Calculated properties

- GaIn$_3$N$_3$As (space group Amm2, #38): GGA-PBEsol longest In–X distance (X = first-shell neighbor) 2.293 angstrom
- TiSi2O6 (space group C2): r²SCAN (remark: doubtful: it includes the strain energy of another functional's geometry) enthalpy of formation -3.1 eV/atom
- kesterite copper zinc tin selenide (space group I$\bar{4}$, #82): PBEsol+U volume 22 A^3/atom [measured: Cu2ZnSnSe4 (I-42m): volume 22.93 Å³/atom (diffraction)]
- YGaAl2O6 (space group Cm): MACE-MPA-0 (machine-learned potential) lowest q = 0 optical phonon frequency ν$_{opt}$ (minus sign if imaginary) 83.17 cm-1
- CoAl$_2$Ru (space group Fm$\bar{3}$m, #225), under an applied pressure of 10 GPa: GGA-PBE DOS near E$_F$ (about ±0.2 eV) 0.480 states/eV per atom, mean carrier speed at the Fermi energy 4.930 10⁵ m/s
- ordered AgTa$_{0.5}$Nb$_{0.5}$O$_3$ (space group R3, #146), +4.5% equibiaxial strain in (0001), other strain components zero: HSE06@PBE calculated smallest direct gap 3.688 eV
- Al$_3$CuNiCo (space group Amm2, #38): AM05 volume 12 A^3/atom
- Al$_3$Ga$_3$P$_5$As (space group Pmm2, #25), +1% strain along the [100] axis, no transverse cell relaxation: GFN1-xTB (tight binding) strain energy 0.780 meV/atom, uniaxial stress (tension positive) 1.159 GPa
- Ga5Al5C6As2 (space group P3m1): GGA-PBEsol a-axis length 3.488 angstrom, cell length c 24.16 angstrom, density 4.601 g/cm3, ⟨d$_{NN}$⟩ 2.076 angstrom, shortest Ga–neighbor distance in the first coordination shell 1.986 angstrom, longest Ga–X distance (X = first-shell neighbor) 2.401 angstrom
- ordered PbS$_{0.5}$Se$_{0.5}$ (space group R$\bar{3}$m, #166), +3% equibiaxial strain in (11$\bar{2}$0), other strain components zero: PET-OMAD-S (machine-learned potential) strain energy 16.31 meV/atom, direction-averaged in-plane stress σ$_{ip}$ (positive for tension) 3.022 GPa
- Pt$_3$CoSi$_4$ (space group Pm, #6), under biaxial strain of +0.5% in the (001) plane: AM05 DOS near E$_F$ (about ±0.2 eV) 0.276 states/eV per atom
- V$_3$Mn$_4$HgO$_{12}$ (space group R$\bar{3}$, #148): r²SCAN largest single-site spin moment (m$_{max}$) 4.370 μB
- ordered In$_{0.5}$Al$_{0.5}$N (space group P3m1, #156): revPBE volume 13 A^3/atom
- Ti$_2$ZrPb$_3$O$_9$ (space group Pmm2, #25), under biaxial strain of +3% in the (100) plane: HSE calculated smallest direct gap 3.570 eV
- PdZn$_3$Mn$_4$ (space group Im$\bar{3}$m, #229): DFT-LDA volume 13 A^3/atom
- Cd$_2$AsCl (space group R3m, #160): PBE+D3(BJ) B$_0$ 30 GPa
- CrFeB8 (space group P2/m), -2.4% biaxial strain in the (001) plane: GGA-PBEsol longest B–X distance (X = first-shell neighbor) 2.190 angstrom, out-of-plane strain ε$_⊥$ for the (001) orientation 0.687 %
- Sn$_2$WZrS$_8$ (space group C2/m, #12), [010]–[001] shear strain: +3.38%: r²SCAN ⟨d$_{NN}$⟩ 2.482 angstrom, shortest Sn–neighbor distance in the first coordination shell 2.578 angstrom, longest Sn–X distance (X = first-shell neighbor) 2.637 angstrom
- NbHfPb$_2$O$_6$ (space group P4/mmm, #123), P4/mmm configuration, 67% heteroatomic pairs: GGA-PBEsol volume 14 A^3/atom
- In2Au3Sb5 (space group R3m): PET-OMat-S (machine-learned potential) enthalpy of formation 0.0 eV/atom
- Al$_3$PSb$_2$ (space group Imm2, #44): r2SCAN+D3(BJ) B$_0$ 67 GPa
- YAl4BN6 (space group P3m1): GGA-PBEsol a-axis length 3.120 angstrom, cell length c 15.35 angstrom, density 3.745 g/cm3, ⟨d$_{NN}$⟩ 1.839 angstrom
- ordered HgSe$_{0.8}$Te$_{0.2}$ (space group I$\bar{4}$m2, #119), uniaxially strained by +0.5% along [100]: optB88-vdW strain energy 0.074 meV/atom, uniaxial stress (tension positive) 0.152 GPa
- Ta$_6$CN$_2$ (space group P312, #149): DFT-LDA DOS near E$_F$ (about ±0.2 eV) 0.290 states/eV per atom